First-principles data

With PET-OMAD-S (machine-learned potential), we obtain for δ-AuSn (P63/mmc) a cell volume per atom of 22.5 Å^3/atom. In the lab, it shows a volume of 22.35 Å³/atom (diffraction). Calculations on B2 cobalt monoaluminide (+2% axial strain in the [001] direction) with PBEsol yield a phonon-induced electrical resistivity parallel to the basal plane at room temperature of 4.590 micro-ohm cm, a c-axis electron-phonon resistivity at room temperature of 4.273 micro-ohm cm, an electron-phonon coupling parameter of 0.076 and an electron mean free path (EMFP) at room temperature of 55.44 nm. Experiment gives unstrained CoAl (Pm-3m) a resistivity of 14 μΩ cm (295 K). Calculations on Ag1 Al3 (Cmmm, No. 65) with r2SCAN (remark: doubtful) yield a Fermi-surface average of v_F of 10.92 10⁵ m/s. With GLLB-SC, we obtain for rocksalt strontium monoxide (Fm-3m, No. 225) (+0.75% (001) biaxial strain) (remark: doubtful) an average electron effective mass of 0.58 m0. In experiments on unstrained SrO (Fm-3m), the electron mass is 0.77 m_e (polaron, Hall mobility).